Computed values

rev-vdW-DF2 predicts that SeO₂Cl₂ (space group Fdd2) (at p = 2 GPa) has a volume of 19.9 Å³ per atom.
r2SCAN gives Hf₃Pd₂Sn₃ (space group P-62m) a density of states within about 0.2 eV of the Fermi level of 0.483 states/eV per atom.
WC gives TbOF (space group Cmme) a largest spin moment on one atom of 5.906 μB.
PET-OMat-S (machine-learned potential) predicts that Co₂Hf₃Ge₄ (space group C2/m) has a formation energy of -0.54 eV per atom.
AM05 gives GeSb₂S₄ (space group I-4m2) a computed band gap of 0.00 eV.
HSE06 gives LaYbH2O4 (space group Pm) (-1.6% biaxial strain in the (100) plane) a longest distance from Yb to its first shell of neighbours of 2.419 Å and a strain normal to the (100) plane of 1.478 %.
r2SCAN gives Ca₂MnZnO₂SeS (space group P3m1) a magnetic moment of 0.62 μB per atom.
PBEsol gives dirubidium oxide (Rb₂O) (space group R-3m) a formation energy of -0.95 eV per atom. In the lab, Rb2O (Fm-3m) shows a formation enthalpy of -82.9 kcal/mol (298 K).
rev-vdW-DF2 predicts that Ta₂S₈ICl (space group C2) has a density of 4.563 g/cm³, a mean distance to the nearest neighbour of 2.339 Å, a lattice constant a of 9.079 Å, a lattice constant b of 10.73 Å, a lattice constant c of 6.189 Å and a β of the conventional cell of 109.5 °.
HSE06 gives Pb2AlNbO6 (space group Fm-3m) (on the lattice of Ba2AlNbO6) a computed smallest direct gap of 3.788 eV, a hole mass (harmonic mean over directions) of 0.448 m_e, a shear modulus (Hill average) of 82.16 GPa, a Young's modulus (Hill average) of 209.2 GPa, an elastic constant C11 of 225.5 GPa and an elastic constant C12 of 118.2 GPa.
r2SCAN gives Ni₆PtGe₄ (space group P3m1) ([11-20]–[0001] shear strain: +4.5%) a density of states within about 0.4 eV of the Fermi level of 0.557 states/eV per atom, an energy relative to the unstrained cell of 2.707 meV/atom and a shear stress of 1.532 GPa.
PBEsol gives Zr₆FeGa₅ (space group Immm) a formation energy of -0.49 eV per atom.
r2SCAN0 gives ZrSe2 (space group Pca21) a computed band gap of 2.10 eV. Measurements on ZrSe2 (P-3m1) find a band gap of 1.12 eV (single crystal, optical absorption).
PBEsol gives TaTiW₂ (space group P4₂/mmc) a formation energy of 0.00 eV per atom.
HSE06 predicts that Fe₃GeO₄ (space group I-42m) (remark: not the ground state) has a density of states within about 0.2 eV of the Fermi level of 0.158 states/eV per atom, a spin polarisation near the Fermi level of -100 % and a largest spin moment on one atom of 3.772 μB.
r2SCAN gives AgHg₂GaSe₂S₂ (space group P1) a computed band gap of 0.30 eV.
r2SCAN predicts that MnSb2O6 (space group P42/mnm) (remark: not the ground state) has a magnetic moment of 0.55 μB per atom. Measurements on MnSb2O6 (trigonal chiral layered, P321) find a saturation moment per atom of 0.5444 μB (powder, in a saturating field, 2.4 K, pulsed-field magnetisation).
PBEsol+DMFT predicts that Hf₂Mn (space group I4/mmm) has a largest lasting moment of a d shell in the paramagnet of 0.555 μB, a largest instantaneous moment of a d shell of 1.877 μB and a mass enhancement of the quasiparticles of 1.269.
PBEsol+DMFT predicts that CrAg₃Te₄ (space group P-42m) has a largest lasting moment of a d shell in the paramagnet of 2.384 μB and a largest instantaneous moment of a d shell of 3.013 μB.
PBEsol gives MgZnO2 (space group P3m1) (-1.5% uniaxial strain along [11-20]) (remark: doubtful) a hole mass (harmonic mean over directions) of 0.760 m_e.
LDA predicts that Zr₃Ti₃Sn₂Pb (space group P-62m) has a density of states within about 0.2 eV of the Fermi level of 0.692 states/eV per atom.
HSE06 predicts that ilmenite-type magnesium metagermanate (space group R-3) (ε = +1% along [0001], all other strain components zero) has a mean distance to the nearest neighbour of 1.895 Å, a shortest distance from Ge to its first shell of neighbours of 1.862 Å and a longest distance from Ge to its first shell of neighbours of 1.946 Å.
MS-PBEl gives Au₉InSn₂ (space group P4/mmm) a volume of 18.3 Å³ per atom.
r2SCAN predicts that silver disilicate (Ag₆Si₂O₇) (space group C2/m) has a formation energy of -1.28 eV per atom.